Li2Ta4O11 in R-3c by HSE06 → computed E_g^dir 5.18 eV, computed SOC-corrected band gap 4.89 eV, computed direct gap E_g,dir with spin-orbit coupling included 5.13 eV
Ba3PN in P6_3/mmc by HSE06 → computed E_g^dir 1.49 eV, computed SOC-corrected band gap 1.48 eV
Sr(ClO2)2 in Ccce by HSE06 → computed E_g^dir 4.10 eV, computed SOC-corrected band gap 4.05 eV
Sr3BiN in P63/mmc by r2SCAN+rVV10 → computed E_g^dir 0.77 eV, computed SOC-corrected band gap 0.58 eV [experiment: Sr3BiN (Pm-3m): optical gap = 0.89 eV (at an unstated temperature, by diffuse reflectance, on a powder), band gap = 0.89 eV (powder, diffuse reflectance)]